Calculated properties

## CaBiSeS in R3m
DFT-r2SCAN results
density of states within about 0.2 eV of the Fermi energy: 0.578 states/eV per atom
⟨vF⟩: 3.957 10⁵ m/s

## Zr4CrCN4 in Imm2
DFT-PBEsol results
mean atomic volume: 11 A^3/atom

## C5H12N2S in P2_1/c, at p = 2 GPa
rVV10 results
remark: doubtful: the cell isn't fully relaxed
directionally averaged hole effective mass (harmonic mean): 3.075 mₑ

## Zr-Rh-Ga compound ZrRh6Ga in P4/mmm
DFT-r2SCAN results
density of states within about 0.2 eV of the Fermi energy: 0.743 states/eV per atom

## Ti-Ni compound TiNi7 in P-6m2
SevenNet-l3i5 (machine-learned potential) results
GH: 65.46 GPa
Hill-averaged Young's modulus: 176.6 GPa
elastic stiffness c11: 291.4 GPa
elastic stiffness c12: 168.8 GPa
elastic stiffness c13: 126.9 GPa
elastic stiffness c33: 321.2 GPa

## TaNbFe in Fmmm
DFT (LDA) results
density of states within about 0.2 eV of the Fermi energy: 1.064 states/eV per atom

## SrLi6F8 (strontium lithium fluoride) in R-3
DFT (LDA) results
electron effective mass m*: 0.68 mₑ

## CsScH2P2O8 in P21/c, +3% uniaxial strain along [100]
DFT-r2SCAN results
mean atomic volume: 13 A^3/atom
experiment: unstrained CsScH2P2O8 (P21/c): volume 12.88 Å³/atom (295 K, diffraction)

## Hf-Pd-Ni-Al compound Hf2PdNi3Al2 in P3m1, under uniaxial strain of -1.5% in the [11-20] direction
MACE-MPA-0 (machine-learned potential) results
mean atomic volume: 15 A^3/atom

## Li2MgS2Se2Si in Pm, Pm-type order, 50% pairs of dissimilar atoms
M06 results
computed bandgap: 4.3 eV

## S2SeTeZn4 in C2
PET-OMAD-S (machine-learned potential) results
mean atomic volume: 22 A^3/atom

## C11H24Cl6Al2Te2 in P-1
HSE06+D3 results
ρ: 1.872 g/cm3
⟨dNN⟩: 1.340 angstrom
a: 6.574 angstrom
lattice parameter b: 12.79 angstrom
c-axis lattice parameter: 14.43 angstrom
mean bond length between the Al site and its 3 nearest neighbours: 2.124 angstrom

## MnAl6Ge2 in P-62m
DFT-r2SCAN results
compression modulus: 95 GPa

## Ge3La4O2SnY4 in Amm2
WC results
computed bandgap: 0.0 eV

## C3Si7 in Cm, (001) plane strained biaxially by +2.4%, remaining dimensions unchanged
DFT-r2SCAN results
density of states within about 0.2 eV of the Fermi energy: 0.090 states/eV per atom
mean in-plane stress σ∥ (positive = tensile): 7.618 GPa

## CoCu2In2PtZr2 in P-4m2
HISS results
magnetic moment per atom: 0.2 μ_B/atom

## Cr-Fe-Co compound Cr3FeCo4 in I4/mmm, under biaxial strain of -3% in the (001) plane
MEAM (force field) results
mean atomic volume: 11 A^3/atom

## AlSiO3 in P-31m, +1% biaxial strain in the (0001) plane
vdW-DF2 results
computed direct gap Eg,dir: 4.971 eV

## SrAuS2 (strontium gold sulfide) in R-3m
DFT-PBEsol results
wavenumber of the lowest-lying optical phonon at the Brillouin zone centre (negative if imaginary): 68.18 cm^-1

## LiCuAl2Se2S2 in C2
DFT-r2SCAN results
remark: doubtful
directionally averaged hole effective mass (harmonic mean): 1.336 mₑ

## As2BGa2P in Imm2, under biaxial strain of +3% in the (001) plane
evGW0@r2SCAN results
computed direct gap Eg,dir: 1.365 eV

## AsGa3InSb3 in R3m, under uniaxial strain of -1% in the [11-20] direction
PBEsol+D3(BJ) results
computed bandgap: 0.0 eV

## PbIn2SnO6 (lead indium tin oxide) in R-3
DFT-PBEsol results
GH: 45.81 GPa
Hill-averaged Young's modulus: 118.5 GPa
elastic stiffness c11: 218.1 GPa
elastic stiffness c12: 83.77 GPa
elastic stiffness c13: 47.61 GPa

## Th3P4-type La3Te4, under uniaxial strain of +2% in the [110] direction
MACE-MPA-0 (machine-learned potential) results
mean atomic volume: 33 A^3/atom
experiment: unstrained La3Te4 (I-43d): volume 31.79 Å³/atom (diffraction)

## FeO4 (iron oxide) in I-42m
evGW0@r2SCAN results
computed direct gap Eg,dir: 4.300 eV

## Al4AsPSb2 in Cm, under uniaxial strain of -1.5% in the [001] direction
DFT-HSE06 results
computed bandgap: 1.5 eV

## rock-salt SY
vdW-DF-cx results
density of states within about 0.2 eV of the Fermi energy: 0.457 states/eV per atom
⟨vF⟩: 8.674 10⁵ m/s

## Mg2S3SeZn2 in Cmm2
DFT-HSE06 results
computed bandgap: 3.4 eV

## Mg2HgZnS4 in Cm, -3% biaxial strain in the (010) plane
PBEsol+D3(BJ) results
computed bandgap: 1.5 eV

## GeP2 in Pa-3
TM results
density of states within about 0.4 eV of the Fermi energy: 0.214 states/eV per atom

## GaVO4 (gallium vanadium oxide) in Cmmm
DFT (LDA) results
enthalpy of formation: -2.3 eV per atom

## C7H9N in Fdd2
PET-OMAD-S+D3(BJ) (machine-learned potential) results
mean atomic volume: 9 A^3/atom
experiment: volume 9.48 Å³/atom (120 K, diffraction)